Computed values

- HfMoN2 (#187): PET-OMat-S (machine-learned potential) shear modulus (Hill average) 74.16 GPa, Young's modulus (Hill average) 202.5 GPa, elastic constant C11 358.1 GPa, elastic constant C12 268.2 GPa, elastic constant C13 127.0 GPa, elastic constant C33 491.3 GPa
- aluminum arsenide (110) surface, 10.0 Å thick film: HSEsol calculated band gap 1.43 eV; vs lab value: bulk AlAs (F-43m): band gap = 2.15 eV (300 K)
- ZnSiAsSb (R3m), neutral Si-on-As antisite, 28-atom cell: DFT-PBEsol density of states within about 0.4 eV of the Fermi level 0.149 states/eV per atom
- TiMo (100) surface (#65), 9.5 Å thick film: optB86b-vdW calculated band gap 0.00 eV
- FeNiB2 (010) surface (#38), 5.6 Å thick film: DFT (LDA) work function 5.10 eV
- InGa3As3Sb (#8): MACE-MPA-0 (machine-learned potential) elastic Debye temperature 242.8 K
- CuPt-ordered InGaP2 (11-20) surface, 6.0 Å thick film: PBE+D3(BJ) electron affinity 4.71 eV
- In3Al3SbP2As3 (10-10) surface (#157), 18.6 Å thick film: DFT-PBE calculated band gap 1.07 eV
- InGa2N3 (#156), magnesium dopant on a gallium site (site 2 of 4), substituted fraction x = 1/12: DFT-PBEsol (remark: doubtful: the moment doesn't fit the electron count, so bands are partly filled on this k-mesh) net spin moment of the cell 0.596 μB, largest spin moment on one atom 0.035 μB
- MgCdZn2O4 (#156): DFT (LDA) formation energy -1.88 eV per atom
- SnGeO4 (I-4m2): DFT-PBEsol volume 12.2 Å³ per atom
- GeSi2O6 (#5), nitrogen dopant on an oxygen site (site 1 of 3), 16.7% N doping: HSE06@PBE calculated gap between filled and empty levels 2.655 eV, net spin moment of the cell 1 μB, largest spin moment on one atom 0.299 μB
- WCrGe2Si2 (#38): DFT (r2SCAN) volume 13.5 Å³ per atom
- Rb3KH2F2 (I4/mmm), neutral Rb vacancy (next to 4 F and 2 H), 32-atom cell, from the pure elements: PBE+D3(BJ) (remark: doubtful: it includes the strain energy of another functional's geometry) formation energy 3.45 eV
- aluminum nitride (110) surface (#225), 5.7 Å thick film: DFT-PBEsol electron affinity 3.86 eV; vs lab value: AlN (wurtzite, P63mc): electron affinity = 1.9 eV (298 K)
- zinc silicon nitride (11-20) surface (#156), 10.7 Å thick film: DFT-PBEsol (remark: doubtful: it includes the strain energy of another functional's geometry) surface energy 1.33 J/m²
- Mn3Sn (#194): DFT (LDA) largest spin moment on one atom 1.394 μB; vs lab value: ordered moment = 3 μB (for Mn, by neutron diffraction)
- ThGeTe (#139): DFT (r2SCAN) lattice constant a 4.227 Å, lattice constant c 18.42 Å, density 8.723 g/cm³, mean distance to the nearest neighbour 3.103 Å, shortest distance between two atoms 2.989 Å; vs lab value: ThGeTe (tetragonal): density = 8.97 g/cm³ (powder, X-ray density)
- Cd2PI (#156): DFT-PBE (remark: doubtful: the gap is so narrow that the bands may be crossed or inverted) calculated smallest direct gap 0.080 eV
- Ni2Al5 (#194), neutral carbon interstitial defect, 28-atom host supercell, Al-rich regime: rSCAN (remark: doubtful: it includes the strain energy of another functional's geometry) formation energy 1.45 eV
- Cd2HgSeTe2 (P3m1), (11-20) surface, 9.0 Å film: hybrid DFT (HSE06) electron affinity 4.04 eV
- Si7Ge (#215), arsenic dopant on a germanium site, substituted fraction x = 1/4: LAK calculated widest gap near the Fermi level 0.766 eV, calculated gap between filled and empty levels 0.000 eV
- MoReSe4 (#8): PBE+D3(BJ) lattice constant a 12.90 Å, lattice constant b 3.228 Å, lattice constant c 5.676 Å, density 8.498 g/cm³, mean distance to the nearest neighbour 2.510 Å, β of the conventional cell 98.74 °
- perovskite rubidium manganese fluoride: rSCAN largest spin moment on one atom 4.283 μB